First-principles data

When MoTiN₂ (space group P4/mmm) is calculated with PET-OMAD-S (machine-learned potential), the volume is 10 Å³ per atom.

When ordered GaP₀.₈As₀.₂ (space group R3m) is calculated with AM05, the hole mass (harmonic mean over directions) is 0.192 m_e.

We ran PBEsol on VAlO₃ (space group R-3) and found that its density is 4.531 g/cm³, its mean distance to the nearest neighbour is 1.881 Å, its lattice constant a is 4.842 Å, its lattice constant c is 13.64 Å and its shortest distance from V to another atom is 1.981 Å.

When molybdenum sulfoselenide (MoSeS) (space group P-3m1) (-0.5% uniaxial strain along [11-20]) is calculated with rev-vdW-DF2, the energy relative to the unstrained cell is 0.322 meV/atom and the uniaxial stress, positive in tension is -0.954 GPa.

When a sheet of InSbSTe2 is calculated with PBE (remark: doubtful), the electron affinity is 4.4 eV.

We ran HSE03 on a sheet of Sn2Pt2S4Te3Se (remark: doubtful: the step to a band edge, which was taken from another method's bands, may not hold here) and found that its calculated band gap is 0.0 eV.

We ran r2SCAN+rVV10 on tetragonal barium metatitanate and found that its volume is 13 Å³ per atom. Experimentally, BaTiO3 (P4mm) has a volume of 12.86 Å³/atom (diffraction).

When sodium ferrite (NaFeO₂) (space group C2/m) (+1% biaxial strain in the (100) plane, other dimensions held) is calculated with LDA+U, the magnetic moment is 0.0 μB per atom. As measured, unstrained NaFeO2 (R-3m) has a saturation moment per atom of 1.25 μB (in a saturating field, pulsed-field magnetization to 25 T).

We ran r2SCAN+rVV10 on TiGe₃O₈ (space group C2/m) (+2% biaxial strain in the (010) plane) and found that its electron effective mass is 1.28 electron masses.

We ran WC on LaBi2FeO6 (space group R3) (at 20 GPa) and found that its largest spin moment on one atom is 3.630 μB.

When 2H-tungsten(IV) selenide (space group P6₃/mmc) (+2% biaxial strain in the (0001) plane) is calculated with r2SCAN0, the calculated band gap is 2.1 eV. When unstrained WSe2 (P63/mmc) is measured, the band gap is 1.22 eV (indirect).

When Rb2KVF6 (space group Fm-3m) (-3.6% uniaxial strain along [111]) is calculated with PBEsol, the volume is 17 Å³ per atom. In the lab, unstrained Rb2KVF6 (Fm-3m) shows a volume of 17.36 Å³/atom (diffraction).

When AuNiPdSn (space group P3m1) (-2% biaxial strain in the (11-20) plane) is calculated with PBEsol, the volume is 18 Å³ per atom.

When NbWS₄ (space group P-6m2) is calculated with SCAN, the density of states within about 0.2 eV of the Fermi level is 0.404 states/eV per atom.

When IrCo₅ (space group Amm2) (at 1.5 GPa) is calculated with PBEsol, the density of states within about 0.2 eV of the Fermi level is 1.105 states/eV per atom, the spin polarisation near the Fermi level is -22.65 % and the largest spin moment on one atom is 1.816 μB.

When β-ruthenium tetraphosphide is calculated with HSE06, the calculated smallest direct gap is 2.161 eV. Measurements on RuP4 (P-1) find a band gap of 0.64 eV (h, triclinic, powder, 400 to 550 K, thermal gap, twice the resistivity activation energy, resistivity vs temperature).

When HfZrTi₂O₈ (space group Pmm2) (+2.4% uniaxial strain along [001]) is calculated with HSE06+D3(BJ)-ATM, the calculated smallest direct gap is 3.804 eV.

When α-elemental tin is calculated with r2SCAN, the Poisson's ratio (Hill average) is 0.256, the Vickers hardness (empirical estimate) is 3.783 GPa, the longitudinal speed of sound in a polycrystal is 3.701 km/s, the transverse speed of sound in a polycrystal is 2.121 km/s and the elastic Debye temperature is 213.6 K. Experiment gives Sn (Fd-3m) a Debye temperature of 210 K (gray, calorimetric, low-temperature limit). Experiment gives Sn (I41/amd) a Knoop hardness of 6.8 kgf/mm² (10 g load, mechanically polished) and a transverse speed of sound of 1.7 km/s. Experiment gives Sn (beta (white tin), I41/amd) a Poisson's ratio of 0.33. Experiment gives Sn (phase not stated) a longitudinal speed of sound of 3.32 km/s (bulk (plate) velocity).

When ZrPtSe₄ (space group P2/m) is calculated with rVV10 (remark: without LO-TO splitting), the highest zone-center phonon is 223 cm⁻¹.

When ordered Zr₀.₅Ti₀.₅Ge (space group Pmma) is calculated with PBE, the volume is 18 Å³ per atom.

When tantalum trialuminide (TaAl₃) (space group I4/mmm) (on the lattice of HfAl3) is calculated with PBE, the resistivity times mean free path, ρλ (along c) is 36.34 10⁻¹⁶ Ω m².

When Cr2Tl (space group I4/mmm) (+3% biaxial strain in the (001) plane) is calculated with PBEsol, the volume is 15 Å³ per atom.

When rock-salt silver monochloride (-2% biaxial strain in the (111) plane) is calculated with PBE, the volume is 22 Å³ per atom. Experimentally, unstrained AgCl (Fm-3m) has a volume of 21.33 Å³/atom (diffraction).

When W₂MoGeSi₅ (space group Cm) (+1% biaxial strain in the (001) plane) is calculated with PBEsol, the volume is 14 Å³ per atom.

When Ti3CN2 (space group P-3m1) (+1.6% biaxial strain in the (0001) plane, other dimensions held) is calculated with PBEsol, the density of states within about 0.2 eV of the Fermi level is 0.405 states/eV per atom.

We ran PET-MAD-S 1.6 (machine-learned potential) on SnGe₂Si₃N₈ (space group Pm) and found that its formation energy is -0.6 eV per atom.

We ran LAK on Ca₂PtZn (space group Amm2) and found that its density of states within about 0.2 eV of the Fermi level is 0.515 states/eV per atom and its mean Fermi velocity is 5.201 10⁵ m/s.

When YScSi2O7 (space group C2/c) (C2 order with 33% unlike pairs) is calculated with r2SCAN (remark: doubtful), the hole mass (harmonic mean over directions) is 2.850 m_e.

When InGaO₃ (space group R-3) (-0.5% uniaxial strain along [1-100]) is calculated with PET-OMat-S (machine-learned potential), the volume is 12 Å³ per atom. Measurements on unstrained InGaO3 (P63/mmc) find a volume of 11.42 Å³/atom (diffraction).

We ran SevenNet-l3i5 (machine-learned potential) on Mg₄Zn₃O₇ (space group Cm) (-3% uniaxial strain along [001]) and found that its volume is 10 Å³ per atom.

When HfTa₃Si₄ (space group Pmmm) is calculated with r2SCAN, the volume is 16 Å³ per atom.

We ran HSE06 on Li₂ScSbS₄ (space group C2/m) and found that its calculated band gap is 1.9 eV.